DFT results

| Formula | Space group | Case | Theory | Remark | Result | measured |
|---|---|---|---|---|---|---|
| Bi2Te3 | R-3m | +2% biaxial strain in the (0001) plane, other dimensions held | GFN1-xTB (tight binding) | - | energy difference ΔE with respect to the unstrained lattice 9.063 meV/atom; mean in-plane stress (negative in compression) 2.210 GPa | - |
| hexagonal Lu5Ni19B6 | P6/mmm | - | GGA-PBE | - | maximum local spin moment 0.000 μ_B | - |
| Ge3Si | P-4m2 | - | PET-OMAD-S (machine-learned potential) | - | ΔEf 0.01 eV atom⁻¹ | - |
| trigonal Ta2VMoC2 | P3m1 | - | LDA | - | theoretical band gap 0.00 eV | - |
| tetragonal LuTi2S4I | P4/mmm | - | LDA | - | DOS within ~0.2 eV of EF 0.481 states/eV per atom | - |
| tetragonal Ba2SnTiO6 | P4mm | - | rSCAN | doubtful: it includes the strain energy of another functional's geometry | energy relative to the P4/mmm phase -9.64 meV/atom | - |
| rock-salt InSb | Fm-3m | - | revTPSS | - | atomic volume 27.5 Å3/atom | InSb (F-43m): volume 33.98 Å³/atom (diffraction) |
| Pd3Zn3SnGe | Pm | - | GGA-PBEsol | - | atomic volume 15.3 Å3/atom | - |
| trigonal FeCoNi | P3m1 | -1.5% uniaxial strain along [0001] | GGA-PBEsol | - | mean ε_trans 0.388 % | - |
| rhombohedral MnCoPt6 | R-3m | - | GGA-PBE | doubtful: it includes the strain energy of another functional's geometry | ΔEf 0.00 eV atom⁻¹ | - |
| alpha-Pt2Si | - | +0.5% biaxial strain in the (001) plane | PET-OMAD-S (machine-learned potential) | - | atomic volume 15.3 Å3/atom | unstrained Pt2Si (I4/mmm): volume 15.49 Å³/atom (diffraction) |
| ZnSnO3 | R-3 | on the lattice of ZnGeO3 | GGA-PBE | - | theoretical band gap 2.00 eV | unstrained ZnSnO3 (R-3): band gap 3.7 eV (powder, optical absorption) |